orthorhombic AuCu2 [Immm]
functional: DFT (r2SCAN)
density of states within about 0.2 eV of the Fermi energy: 0.262 states/eV per atom
mean Fermi velocity ⟨v_F⟩: 10.55 10⁵ m/s
Hill shear modulus: 40.24 GPa
modulus of elasticity (Hill average): 111.3 GPa
Poisson's ratio from the Hill-averaged bulk and shear moduli: 0.383
longitudinal wave velocity of the polycrystalline aggregate: 4.012 km/s

tetragonal scheelite LuNbO4, -0.5% equibiaxial strain in (001)
functional: hybrid DFT (HSE06)
theoretical minimum direct band gap: 5.466 eV

Li2ZnThTe4 [P2/m]
functional: hybrid DFT (HSE06)
theoretical energy band gap: 1.08 eV

zinc-blende BeS, -1% equibiaxial strain in (110)
functional: mBEEF
strain energy E_s: 2.247 meV per atom
average in-plane normal stress (+ tensile, − compressive): -2.382 GPa

tetragonal RbNaTe [P4/nmm]
functional: DFT (PBEsol)
remark: doubtful
hole effective mass (harmonic mean over directions): 0.955 m0

ZrPd2Ga [Fm-3m]
functional: MS-B86bl
formation energy per atom: -0.79 eV atom⁻¹

monoclinic Al3BN2Sb2 [Cm]
functional: DFT (r2SCAN)
density of states within about 0.2 eV of the Fermi energy: 0.206 states/eV per atom

trigonal MgCO3 [P321], +2% strain applied along the [0001] axis
functional: PET-MAD-S 1.6 (machine-learned potential)
average κ_L at 300 K: 8.070 W/mK
lattice thermal conductivity perpendicular to the c axis at 300 K: 8.600 W/mK
c-axis component of the lattice thermal conductivity tensor at 300 K: 7.010 W/mK
direction-averaged lattice contribution to the thermal conductivity at 300 K with every element isotopically pure: 8.149 W/mK
measured: unstrained MgCO3 (R-3c): thermal conductivity = 7.32 W/(m K) (polycrystal, 99% dense, 308 K, steady state); unstrained MgCO3 (magnesite, R-3c): thermal conductivity = 5.82 W/(m K) (298 K, natural), thermal conductivity = 5.84 W/(m K) (293 K)

B5N4P [Imm2]
functional: hybrid DFT (HSE06)
formation energy per atom: -0.76 eV atom⁻¹

monoclinic Rb2HfCl2Br4 [C2/m]
functional: DFT (PBEsol)
ε(0): 8.8

tetragonal BaTiRuAs2 [I-4m2]
functional: DFT (r2SCAN)
formation energy per atom: -1.00 eV atom⁻¹

monoclinic GaAlP2 [Cm]
functional: DFT (PBEsol)
remark: without LO-TO splitting
maximum zone-center phonon frequency (no LO-TO splitting): 435 cm-1

orthorhombic W3NbC4 [Cmm2]
functional: PET-MAD-S 1.6 (machine-learned potential)
V/N: 10.8 Å³/atom

tetragonal Ga3PAs2 [I-4m2], +1.2% equibiaxial strain in (001)
functional: GFN1-xTB (tight binding)
strain energy E_s: 1.853 meV per atom
average in-plane normal stress (+ tensile, − compressive): 1.041 GPa

rhombohedral WRu3Si4 [R3]
functional: DFT-LDA
V/N: 13.1 Å³/atom

tetragonal CsClF [I4/mmm]
functional: DFT (PBEsol)
remark: without LO-TO splitting
maximum zone-center phonon frequency (no LO-TO splitting): 410 cm-1

tetragonal Al4C2SSe [I-4]
functional: HSE12s
theoretical minimum direct band gap: 2.277 eV
hole effective mass (harmonic mean over directions): 0.455 m0

orthorhombic Ti2TaW3 [Cmmm]
functional: DFT (PBEsol)
K_0: 222 GPa

Ta3TiC4 [Pmmm]
functional: r²SCAN+SOC
formation energy per atom: -0.86 eV atom⁻¹

trigonal Hf3SSe4Te [P3m1]
functional: vdW-DF2
theoretical energy band gap: 0.00 eV

monoclinic Sc6Bi2SbS3 [C2/m], +1.6% [010] uniaxial strain, lateral dimensions fixed
functional: DFT (r2SCAN)
lowest ω_opt(Γ) (< 0 if imaginary): 74.54 cm-1

rhombohedral Ga3Al2N2As3 [R3m]
functional: SevenNet-l3i5 (machine-learned potential)
Hill shear modulus: 24.90 GPa
modulus of elasticity (Hill average): 67.67 GPa
c11: 115.3 GPa
c12: 70.57 GPa
c13: 49.59 GPa
c33: 149.7 GPa

tetragonal Ba2Y2LiAg3 [I4mm], -1% strain applied along the [001] axis
functional: LAK
density of states within about 0.2 eV of the Fermi energy: 0.872 states/eV per atom

YPdP [F-43m]
functional: PET-MAD-S 1.6+D3(BJ) (machine-learned potential)
K_0: 148 GPa

K4H2ClBr [P2/m], -3% biaxial strain in the (001) plane
functional: PET-OMat-S (machine-learned potential)
lowest ω_opt(Γ) (< 0 if imaginary): 58.17 cm-1

trigonal VWS2Te2 [P3m1], keeping the NbWS2Te2 lattice
functional: rVV10
lowest ω_opt(Γ) (< 0 if imaginary): 17.45 cm-1

rhombohedral CdGa4P4Se [R3m], keeping the CdAl4P4Se lattice
functional: DFT (r2SCAN)
avg. NN distance r_NN: 2.396 Å
average distance from the Ga site to its 4 nearest neighbors: 2.387 Å

monoclinic Ca4Rh2NiPdZn2 [Cm]
functional: DFT (PBEsol)
formation energy per atom: -0.44 eV atom⁻¹

tetragonal Ni2Sn [P4/nmm]
functional: SCAN+rVV10
density of states within about 0.2 eV of the Fermi energy: 0.538 states/eV per atom

TiNb2Mo3 [Cmm2], +3.6% biaxial strain in the (100) plane, other dimensions held
functional: DFT-LDA
theoretical energy band gap: 0.00 eV

Ba2Te2SeS [P1]
functional: hybrid DFT (HSE06)
unit cell dimension a: 5.182 Å
lattice parameter b: 5.666 Å
lattice constant c: 8.809 Å
density: 4.808 g/cm3
avg. NN distance r_NN: 2.795 Å
shortest bond length from Ba to its first coordination sphere: 3.302 Å

tetragonal Ta3C2 [P4/mbm]
functional: AM05
formation energy per atom: -0.21 eV atom⁻¹